TiCo (P-6m2) | GGA-PBEsol | energy of formation -0.04 eV/atom; vs experiment: TiCo (Pm-3m): formation enthalpy = -82.6 kJ/mol, or -0.428 eV/atom (298 K, direct synthesis calorimetry)
HfSi2 (Fddd) | LDA | energy of formation -0.61 eV/atom
Sc2BN3 (P63mc) | GGA-PBE (remark: doubtful: it includes the strain energy of another functional's geometry) | energy of formation -0.96 eV/atom
Pb2InN (Cmcm) | r²SCAN (remark: doubtful: it includes the strain energy of another functional's geometry) | energy of formation 0.36 eV/atom
HfSiO4 (Cmmm) | r2SCAN+rVV10 (remark: doubtful: it includes the strain energy of another functional's geometry) | energy of formation -3.29 eV/atom; vs experiment: HfSiO4 (I41/amd): formation enthalpy = -2050 kJ/mol (powder, 298 K, drop solution calorimetry)
CsNa5S6 (Amm2) | PET-MAD-S 1.6 (machine-learned potential) | energy of formation -0.99 eV/atom
TaMoPt2 (Pmm2) | GGA-PBEsol | energy of formation -0.53 eV/atom
ordered Ga1.5Al0.5Se3 (R3) | GGA-PBEsol | energy of formation -0.51 eV/atom